DFT results

formula  symmetry  functional  remark  result  experiment
sillenite-type Bi12TiO20  -  r2SCAN+D3  -  computed band-gap energy 2.82 eV  band gap 3.1 eV (optical absorption edge)
trigonal MnBr2  P-3m1  PBE+U  -  lattice constant a 3.944 angstrom; unit-cell parameter c 7.244 angstrom  a = 3.868 Å (CdI2 type)
cubic Ag3PO4  P-43n  HSE06 hybrid DFT  -  atomic volume 14.0 A^3/atom  volume 13.68 Å³/atom (diffraction)
rutile ZnF2  P4_2/mnm  DFT (PBEsol)  -  polycrystalline shear modulus G 35.7 GPa; polycrystalline Young's modulus E 96.6 GPa; polycrystalline Poisson's ratio ν 0.354; single-crystal elastic constant C11 125 GPa; single-crystal elastic constant C12 95.9 GPa; single-crystal elastic constant C13 93.7 GPa  shear modulus 39.4 GPa, Poisson's ratio 0.341 (rutile, 298 K, Hill average of single-crystal constants, ultrasonic pulse), C11 125.5 GPa, C12 91.8 GPa, C13 83 GPa
rocksalt PbTe  Fm-3m  PBE+D3  -  bulk modulus B_0 43 GPa  bulk modulus 39.8 GPa
rhombohedral B4C  -  rVV10  -  atomic volume 7.4 A^3/atom  -
β-Bi2Mo2O9  -  HSEsol  -  optical dielectric constant 4.72  -
cubic SnTe  -  HSE06+D3  -  bulk modulus B_0 51 GPa  bulk modulus 37.8 GPa (isotropic average of measured elastic constants)
chalcostibite CuSbS2  -  r2SCAN meta-GGA  of the electrons alone, at long wavelengths  refraction index 3.46; linear birefringence 0.172  -
YTe3  Cmcm  MS2  -  E_form -1.03 eV/atom  -
orthorhombic NaGe3P3  Pmc2_1  LAK  -  atomic volume 23.4 A^3/atom  volume 22.51 Å³/atom (93 K, diffraction)
cubic GdPt2  Fd-3m  BEEF-vdW, with its ensemble's spread  -  E_form -1.07 eV/atom  formation enthalpy -299.9 kJ/mol (powder, direct synthesis calorimetry)